Computed values

YP (Fm-3m) was studied in GGA-PBE, where its average volume per atom equals 23 A^3/atom. In experiments on it, the volume is 22.57 Å³/atom (diffraction).